First-principles data

Crystal; Space group; System; Method; Remark; Result; measured
HgBi₂; P3̄m1, no. 164; -; DFT-HSE06; -; calculated band gap 0.00 eV; -
YVCu2Te4; P2/m; -; PBEsol+SOC; -; magnetic moment 0.27 μB/atom; -
Li₃Cl₂At; Imm2, no. 44; +2.4% (001) biaxial strain; r2SCAN+D3(BJ); -; calculated band gap 4.03 eV; -
HfZrTiTe5S; P1; -; HSE06+D3(BJ); -; calculated band gap 0.00 eV; -
zinc-blende CdO; -; -; SCAN; -; volume 16.2 Å³/atom; CdO (Fm-3m): volume = 12.94 Å³/atom (diffraction)
TiP; P-6m2; -; DFT-HSE06; -; calculated band gap 0.00 eV; -
NbIn₃; I4/mmm, no. 139; -; PBEsol+DMFT; -; calculated band gap 0.00 eV; -
V₂TaSn; Cmcm, no. 63; -2.25% (001) biaxial strain; DFT-PBEsol; -; "density of states within about 0.2 eV of the Fermi level 0.894 states/eV per atom; energy relative to the unstrained cell 16.62 meV/atom; mean in-plane stress, positive in tension -7.617 GPa"; -
In₂BiSbS₆; Pmn2₁, no. 31; -; PET-OMAD-S (machine-learned potential); -; lowest optical phonon at the zone centre (negative if imaginary) 24.19 cm⁻¹; -
Mg₆CuAl; Amm2, no. 38; -; r2SCAN+rVV10; -; calculated band gap 0.00 eV; -
Sn₃Pt₂S₈Se₂; P3m1, no. 156; uniaxially strained by -0.5% along [112̄0]; PET-OMat-S+D3(BJ) (machine-learned potential); -; lowest optical phonon at the zone centre (negative if imaginary) 17.59 cm⁻¹; -
Mo₄CuGa; I422, no. 97; lattice parameters set to Ta₄CuGa values; TPSS; -; density of states within about 0.2 eV of the Fermi level 0.705 states/eV per atom; -
Ta₂W₃Mn; R3̄m, no. 166; lattice parameters set to Ta₂V₃Mn values; DFT-PBEsol; without LO-TO splitting; highest zone-center phonon 410 cm-1; -
ZrCuSn; P6₃mc, no. 186; +1.5% (0001) biaxial strain; DFT-HSE06; doubtful; density of states within about 0.2 eV of the Fermi level 0.368 states/eV per atom; -
Ge₂TiCl₈; C2/m, no. 12; -; GLLB-SC; -; hole mass (harmonic mean over directions) 0.723 m_e; -
Hg3ZnS4; P-43m; -; DFT-r2SCAN; -; volume 24.2 Å³/atom; -
SrMgAg5; I-4m2; +1.5% uniaxial strain along [001], other dimensions held; DFT-HSE06; -; calculated band gap 0.00 eV; -
D022 NbAl₃; I4/mmm, no. 139; uniaxially strained by -1.5% along [100]; DFT-PBEsol; without LO-TO splitting; highest zone-center phonon 367 cm-1; -
HfZnNiAl; F4̄3m, no. 216; -; MS-PBEl; -; formation energy -0.44 eV/atom; -
Nb₃WB₄; Cm, no. 8; -; DFT-r2SCAN; -; mean distance from the W site to its 7 nearest neighbours 2.405 Å; -
MgZn₅S₄Se₂; P3m1, no. 156; -; DFT-r2SCAN; -; electron effective mass 0.19 m_e; -
ZrTaZn₄; F4̄3m, no. 216; -; DFT-HSE06; -; formation energy -0.15 eV/atom; -
CdI2-type ZrTe₂; -; -; DFT-r2SCAN; -; calculated band gap 0.00 eV; -
InGa₂AsSb₂; P3m1, no. 156; -; DFT-PBEsol; -; formation energy -0.10 eV/atom; -
Hf2IrCo3; R-3m; -; WC; -; magnetic moment 0.47 μB/atom; -
ScInAl₂N₄; R3m, no. 160; +1.5% (0001) biaxial strain; DFT-r2SCAN; -; "lattice constant a 3.107 Å; lattice constant c 29.91 Å; density 5.377 g/cm³; mean distance to the nearest neighbour 2.157 Å; shortest distance from Sc to its first shell of neighbours 2.209 Å; longest distance from Sc to its first shell of neighbours 2.224 Å"; -
Sc₂Pd₃Sn₂; R3m, no. 160; -; DFT-r2SCAN; -; resistivity at 300 K 65.1 μΩ cm; -
RbK₂Nb₃O₉; P3m1, no. 156; -; PET-MAD-S 1.6 (machine-learned potential); -; "shear modulus (Hill average) 34.59 GPa; Young's modulus (Hill average) 93.24 GPa; highest zone-centre vibration of the computed cell 817.9 cm⁻¹; energy of mixing from KNbO3 and RbNbO3 in the R3m structure 2.013 meV/atom; Poisson's ratio (Hill average) 0.348; longitudinal speed of sound in a polycrystal 5.512 km/s"; -
Ca₃Sn₂PbTe₆; C2/m, no. 12; -; SCAN; -; volume 32.7 Å³/atom; -
KNS₃; R3m, no. 160; -; DFT-PBEsol; -; "elastic constant C11 32.33 GPa; elastic constant C12 14.45 GPa; elastic constant C13 2.11 GPa; elastic constant C33 17.85 GPa; elastic constant C44 -3.67 GPa"; -
Ti2InN; R-3m; -; optB88-vdW; doubtful: it includes the strain energy of another functional's geometry; energy relative to the P63/mmc structure 31.42 meV/atom; -
half-Heusler MgPtSb; F-43m; -; GW (G₀W₀@PBE); -; "density of states within about 0.2 eV of the Fermi level 0.406 states/eV per atom; mean Fermi velocity 8.211 10⁵ m/s"; -